DFT results

Task: estimate the HSE result for C8H10O4 [P-1].
Answer: theoretical band gap 3.30 eV

Q: What does r²SCAN give for La2SrSi2 [P4/mbm]?
A: The nearest neighbours (Si–Si) is 2.41 Å, the nearest neighbours (La–Si) is 3.26 Å and the nearest neighbours (Sr–Si) is 3.26 Å.

Task: estimate the r²SCAN result for Pt4RhV [Cmc2_1].
Answer: volume 14.6 Å³/atom

Task: estimate the r2SCAN+U result for HfPtMnO6 [P4_2nm].
Answer: field gradient Vzz (Mn) 1.97 ×10²¹ V/m², field gradient's asymmetry (Mn) 0.88, quadrupole coupling size (Mn) 15.7 MHz, highest NQR line (Mn) 4.23 MHz, field gradient Vzz (Hf) -12.5 ×10²¹ V/m² and field gradient's asymmetry (Hf) 0.89

Q: What does r2SCAN+U give for FeCuTeO6 [P4_2nm]?
A: The theoretical least direct gap is 0.62 eV and the theoretical band gap with spin-orbit coupling is 0.59 eV.

Task: estimate the r²SCAN result for ZrRb2F6 [P-3m1].
Answer: volume 17.2 Å³/atom
Measurements on ZrRb2F6 (P-3m1) find a volume of 17.60 Å³/atom (diffraction).

Task: estimate the r²SCAN result for ZnRu3La2 [R-3m].
Answer: nearest neighbours (Ru–Zn) 2.71 Å and nearest neighbours (La–Ru) 3.18 Å

Q: What does r2SCAN shifted to the HSE06 gap with spin–orbit coupling give for Li5NAt2 [Immm]?
A: The refractive index at 589 nm (along a) is 2.23, the refractive index at 589 nm (along b) is 2.26 and the refractive index at 589 nm (along c) is 2.24.